Within DFT-PBEsol, the (110) surface of galena (PbS) (Fm-3m) (12.5 Å film) is found to have a CBM depth below vacuum of 3.6 eV. Experiment gives PbS (Fm-3m) an electron affinity of 4.6 eV (300 K). MgInAlO4 (11-20) (#160) (4.9 Å thick film) was studied in DFT-PBE, where its CBM depth below vacuum equals 3.9 eV. B4 zinc oxide (10-10) (11.4 Å thick film) was studied in HSE06@PBE, where its CBM depth below vacuum equals 4.8 eV. In the lab, the (10-10) surface of ZnO (P63mc) shows an electron affinity of 4.6 eV ((10-10) face). Bi substituting for Sn in a sheet of SnSe2 (14.3% Bi) was studied in DFT-r2SCAN, where its CBM depth below vacuum equals 6.1 eV. Within DFT-PBE, the (11-20) surface of MgGeN2 (R3m) (8.0 Å film) is found to have a CBM depth below vacuum of 4.3 eV. Within DFT-PBEsol, SnSi2Ge3 (100) (#119) (H-terminated 6.1 Å slab) is found to have a CBM depth below vacuum of 3.5 eV. A two-dimensional structure of ordered GeTe0.5Se0.5 was studied in DFT-PBEsol, where its CBM depth below vacuum equals 3.4 eV. Within DFT (LDA), InGaNAs (11-20) (#156) (7.6 Å thick film) is found to have a CBM depth below vacuum of 4.9 eV. Na3ClI2 (11-20) (#164) (4.4 Å thick film) was studied in BLYP, where its CBM depth below vacuum equals 1.6 eV. Within DFT-PBEsol, Te substituting for Cl in a sheet of YLuCl6 (1 in 24) is found to have a CBM depth below vacuum of 5.9 eV. A slab model of the (110) surface of CsI (cesium iodide) (≈10 Å thick, Cs → K substitution at the outermost Cs sites) was studied in DFT (LDA), where its CBM depth below vacuum equals 2.3 eV. A two-dimensional structure of PbSnS2 (#11) (layer count 2) was studied in DFT-PBE, where its CBM depth below vacuum equals 2.7 eV.